Calculated properties

We ran PBEsol+DMFT on Cu3Au-type Ni₃Pt (+2% biaxial (110) strain at constant perpendicular cell length) and found that its largest local d moment surviving at long times in the paramagnet is 0.373 Bohr magnetons, its maximum equal-time d-shell moment is 1.065 Bohr magnetons and its effective mass enhancement is 2.157.
We ran MACE-MPA-0 (machine-learned potential) on C₂CaO₆Sr (R-3, no. 148) (remark: doubtful: the cell and its end members may not have kept one structure) and found that its ΔE_mix vs. R-3c CaCO₃ and R-3c SrCO₃ is -2.168 meV atom⁻¹.
We ran HSE12 on Mg3ZnY2Si4 (Fmmm) and found that its volume is 19.4 Å3/atom.
In experiments on NiSe2 (Pa-3), the volume is 17.65 Å³/atom (diffraction). We ran rVV10 on NiSe₂ (P-3m1, no. 164) and found that its volume is 19.0 Å3/atom.
When FNSr₂ (Fd-3m, no. 227) is calculated with SOGGA11, the calculated band gap is 2.47 eV.
When Pb₃Si₄ (R-3m, no. 166) is calculated with hybrid DFT (HSE06), the near-Fermi-level density of states (DOS, window half-width ≈ 0.4 eV) is 0.071 states/eV per atom.
In the lab, unstrained Cu2S4SiZn (wurtz-stannite, Pmn21) shows a smallest direct gap of 3.32 eV (300 K). When Cu₂S₄SiZn (Pc, no. 7) (+2.4% biaxial (100) strain at constant perpendicular cell length) is calculated with hybrid DFT (HSE06), the calculated minimum direct band gap is 2.826 eV.
When CuPd₂Zr (I4/mmm, no. 139) is calculated with DFT-PBEsol, the volume is 15.2 Å3/atom.
When AlIn₅P₄Sb₂ (P3m1, no. 156) (uniaxially strained by +1.5% along [1-100]) is calculated with r2SCAN+D3(BJ)-ATM+SOC, the E(ε) − E(0) is 1.516 meV atom⁻¹ and the σ (uniaxial, tension positive) is 1.178 GPa.
We ran hybrid DFT (HSE06) on CMgN₂ (R-3m, no. 166) and found that its volume is 7.0 Å3/atom.
Measurements on F2Sr (Fm-3m) find an electronic permittivity of 2.07 (on a single crystal) and a refractive index of 1.43 (single crystal, at 1064 nm). We ran DFT (r2SCAN) on F₂Sr (P-62m, no. 189) and found that its softest optical mode frequency at q = 0 (negative if unstable) is 64.05 cm⁻¹, its mean electronic dielectric constant ε∞ is 2.323, its directionally averaged long-wavelength refractive index is 1.524 and its refractive index difference ne − no is -0.011.
When SeTe2 (P1) is calculated with rVV10, the softest optical mode frequency at q = 0 (negative if unstable) is 46.29 cm⁻¹.
When Sc2TeS (R-3m) is calculated with SevenNet-l3i5 (machine-learned potential), the VRH shear modulus G is 37.25 GPa, the modulus of elasticity (Hill average) is 96.26 GPa, the C11 is 128.3 GPa, the C12 is 47.09 GPa, the C13 is 55.85 GPa and the C33 is 120.0 GPa.
When CdS₂Se₂Zn₃ (Cm, no. 8) is calculated with PET-OMat-S (machine-learned potential), the shear sound speed (polycrystalline) is 2.289 km/s and the elastic Debye temperature θD is 266.8 K.
When GeIrZr (P-6m2, no. 187) is calculated with mBEEF, the volume is 16.4 Å3/atom.
When Fr2NbSeBr5 (I4mm) is calculated with DFT-PBEsol, the static k value is 7.7.
When Cd₂GeN₄Si (I-4, no. 82) is calculated with r2SCAN+D3(BJ), the hole effective mass (harmonic mean over directions) is 1.086 m₀.
We ran DFT (r2SCAN) on SrRh2Sb2 (P3221) and found that its ρ_calc is 7.253 g/cm^3, its mean nearest-neighbour distance is 2.703 angstrom, its unit-cell parameter a is 7.463 angstrom, its lattice parameter c is 7.646 angstrom and its Sb-site bond length averaged over the 4 nearest neighbours is 2.571 angstrom.
We ran DFT (r2SCAN) on AsIn₃Se₄Zn (P1, no. 1) (remark: without LO-TO splitting) and found that its maximum zone-center phonon frequency (no LO-TO splitting) is 229 cm⁻¹.
We ran hybrid DFT (HSE06) on LaAg4In (Cmmm) and found that its elastic Debye temperature θD is 229.3 K.
When Hf3Pd (P4/mmm) is calculated with DFT (r2SCAN), the softest optical mode frequency at q = 0 (negative if unstable) is 90.62 cm⁻¹, the ρab (phonon-limited, 300 K) is 44.31 μΩ cm, the c-axis electron-phonon resistivity at 300 K is 45.87 μΩ cm, the electron-phonon mass enhancement parameter λ is 0.603 and the electron mean free path (EMFP) at 300 K is 3.264 nm.
When unstrained B2Os (Pmmn) is measured, the volume is 9.14 Å³/atom (diffraction). When orthorhombic B₂Os (Pmmn, no. 59) (-2% biaxial strain parallel to (001)) is calculated with hybrid DFT (HSE06), the volume is 8.7 Å3/atom.
We ran DFT-PBEsol on Cd₃Mg₂STe₄ (Imm2, no. 44) (remark: doubtful) and found that its static k value is 9.9.
When Er₂SbSe (R-3m, no. 166) is calculated with DFT-PBEsol, the ρ_calc is 8.359 g/cm^3, the mean nearest-neighbour distance is 2.966 angstrom, the unit-cell parameter a is 4.221 angstrom, the lattice parameter c is 20.68 angstrom and the Er-site bond length averaged over the 6 nearest neighbours is 2.985 angstrom.